How well do first-principles methods describe C3H5CuIN3S (P21/c)?

Volume. Calculations give 13.1 Å³/atom with r2SCAN+rVV10. Experiment gives 13.71 Å³/atom (293 K, diffraction).